Calculated properties

Task: estimate the LC-ωPBE result for cubic Ca$_{3}$PCl$_{3}$.
Answer: theoretical bandgap 7.72 eV

Q: What does r²SCAN give for MgBeHg$_{4}$S$_{6}$ in Cm?
A: The theoretical bandgap is 1.07 eV.

Task: estimate the HSE06 result for the (110) face of AlNbO$_{4}$ in C2/c (8.6 Å thick film).
Answer: theoretical bandgap 3.87 eV

Task: estimate the vdW-DF-cx result for the (010) surface of BaHOCl in Pnma (11.9 Å film).
Answer: theoretical bandgap 5.09 eV

Q: What does HISS give for a slab model of the (001) surface of Ni$_{2}$Al$_{5}$ (thickness ~10 Å, Ti replacing the outermost Al atoms)?
A: The theoretical bandgap is 0.00 eV.

Task: estimate the mBEEF result for the (100) face of PbClI in P4/nmm (7.1 Å thick film).
Answer: theoretical bandgap 2.77 eV

Task: estimate the HSE06 result for the (110) surface of NbRhCoGa in F-43m (6.4 Å film).
Answer: theoretical bandgap 0.00 eV

Task: estimate the GAM result for BaFe$_{2}$P$_{2}$O$_{8}$ in R$\bar{3}$.
Answer: theoretical bandgap 0.00 eV
Experiment gives it an optical gap of 1.5 eV (optical spectroscopy).